First-principles data

Task: estimate the TM result for a sheet of SnZnSSe (remark: doubtful).
Answer: electron affinity χ 3.90 eV

Q: What does mBJ give for SrIr2P2 in P32, #145?
A: The computed largest gap near EF is 0.351 eV and the computed E_LUMO − E_HOMO is 0.351 eV.

Q: What does PBEsol give for Ni5S8 in C2/m?
A: The volume per atom is 14.3 A^3/atom.

Q: What does TM give for Y4SiPTe2 in P2/m, #10?
A: The E_f is -1.44 eV per atom.

Task: estimate the BEEF-vdW result for the (101) surface of Tl2WBr6 in I4/m (5.9 Å film).
Answer: density of electronic states g(E) within roughly 0.2 eV on either side of the Fermi level 1.287 states/eV per atom

Q: What does r2SCAN give for a neutral Ga monovacancy (next to 2 N) in Ga2NAs in Cm, #8 (32-atom cell, μi = μi(pure element))?
A: The defect formation enthalpy ΔHf is 1.54 eV.

Q: What does PBEsol give for RbCuCl3 in I4/mmm, #139 (remark: without LO-TO splitting)?
A: The highest optical phonon frequency at Γ is 342 cm⁻¹.

Task: estimate the PET-OMAD-S (machine-learned potential) result for the (0 0 1) surface of AlSiP3 in Pnma, #62 (12.1 Å thick).
Answer: surface energy 0.77 J/m^2

Q: What does HSE06 give for the (0 1 0) surface of Ga2Al3P4As in Imm2, #44 (5.8 Å thick)?
A: The computed smallest direct gap is 1.224 eV.

Task: estimate the r2SCAN result for the (1 0 0) surface of CoNi2Zn in I4/mmm, #139 (7.1 Å thick) (remark: doubtful).
Answer: spin polarization near the Fermi level -63.55 %

Q: What does r2SCAN give for the (1 1 0) surface of Ru5GeSi4 in P4/mmm, #123 (6.2 Å thick)?
A: The work function Φ is 4.85 eV.

Task: estimate the vdW-DF3-opt2 result for zircon-type ScVO4.
Answer: computed bandgap energy 2.72 eV
When it is measured, the optical gap is 3.49 eV (77 K, lowest band of the luminescence excitation spectrum).

Task: estimate the LAK result for RuCuAl3 in I4mm, #107.
Answer: density of electronic states g(E) within roughly 0.4 eV on either side of the Fermi level 0.246 states/eV per atom

Task: estimate the r2SCAN result for MgBeSn2P4 in I-4, #82.
Answer: direction-averaged hole mass mh (harmonic mean) 0.281 m_0, shear modulus (VRH average) 39.63 GPa, E_Hill 100.2 GPa, elastic stiffness constant C11 103.2 GPa, elastic stiffness constant C12 52.91 GPa and elastic stiffness constant C13 52.71 GPa

Task: estimate the LAK result for HfW2TiO8 in Cmm2, #35.
Answer: density of electronic states g(E) within roughly 0.4 eV on either side of the Fermi level 0.282 states/eV per atom

Q: What does PBEsol give for the (010) surface of SmOF in Pnma (7.4 Å film)?
A: The average nearest-neighbor distance ⟨dNN⟩ is 2.255 Å, the slab thickness between the outermost nuclei is 5.754 Å and the closest atom–atom distance is 2.194 Å.